Calculated properties

Compound & Symmetry & System & Theory & Remark & Result & lab value \\
\hline
tetragonal ThNi4Al8 & I4/mmm & - & PET-OMat-S (machine-learned potential) & - & C44 65.52 GPa; Poisson's ratio (Hill) 0.231; longitudinal sound speed in the polycrystalline material 6.209 km s⁻¹; aggregate shear-wave velocity VS 3.672 km s⁻¹; Debye temperature derived from elastic moduli 492.7 K & - \\
orthorhombic NbTi3Si4 & Pmmm & - & LDA & - & electronic DOS in a window of about ±0.2 eV centered on the Fermi energy 0.621 states/eV per atom & - \\
Si3C2Sn & P3m1 & at 6 GPa & rev-vdW-DF2 & - & cell parameter a 3.041 Å; unit-cell parameter c 10.43 Å; crystallographic density Dx 4.512 g/cm3; mean nearest-neighbour (NN) spacing 2.004 Å; shortest C–neighbor distance in the first coordination shell 1.861 Å; longest C bond length in the first coordination shell 1.896 Å & - \\
rhombohedral HfZr3C3N & R3m & biaxially strained by +1.6% in the (11-20) plane & PBEsol & - & volume 13 Å3/atom & - \\
tetragonal Ga4PAs3 & I-42m & biaxially strained by -4.5% in the (001) plane & HSE06@PBE & - & calculated lowest direct bandgap 1.447 eV & Ga4PAs3 (alloy, F-43m): band gap 1.72 eV (film, photoluminescence) \\
cubic KInSn & F-43m & - & PBE & - & G_VRH 11.90 GPa; Young's modulus (Voigt–Reuss–Hill average) 30.21 GPa; C11 45.19 GPa; C12 10.21 GPa; C44 9.15 GPa; Poisson's ratio (Hill) 0.270 & - \\
InBN2 & P-6m2 & - & LDA & - & volume 14 Å3/atom & - \\
GeSe (germanium monoselenide) & - & 2D form & rSCAN & doubtful & E_vac − E_CBM 3.4 eV & - \\
tetragonal LiLaIn6 & P4/mmm & - & RPBE & doubtful: it includes the strain energy of another functional's geometry & ΔHf -0.2 eV/atom & - \\
rhombohedral FePdNi2 & R3m & uniaxial strain ∥ [0001]: -3% & EAM (force field) & - & E_strain 7.688 meV per atom; σ_uniaxial (tensile > 0) -6.744 GPa & - \\
orthorhombic InAlN2 & Pmn21 & - & PBEsol & - & volume 13 Å3/atom & - \\
α-Ga2O3 & R-3c & -0.5% biaxial strain in the (0001) plane & PBE & - & calculated Eg 2.4 eV & unstrained Ga2O3 (α, corundum, R-3c): band gap 5.1 eV \\
cinnabar mercuric telluride & - & biaxially strained by +2% in the (0001) plane & r2SCAN & - & directionally averaged hole effective mass (harmonic mean) 0.768 mₑ; E_strain 1.637 meV per atom; average in-plane normal stress (+ tensile, − compressive) 0.372 GPa & unstrained HgTe (F-43m): hole mass 0.5 m_e (density-of-states) \\
rhombohedral InGaZnO4 (IGZO) & R3m & - & PBEsol & without LO-TO splitting & highest optical phonon frequency at Γ 625 1/cm & - \\
triclinic CdZn3O4 & P1 & P1 ordering, 42% unlike pairs & PBE & doubtful: it includes the strain energy of another functional's geometry & ΔHf -1.3 eV/atom & - \\
hexagonal LaNiAs & P63/mmc & - & PBE & - & magnetic moment per atom 0.0 μ_B/atom & - \\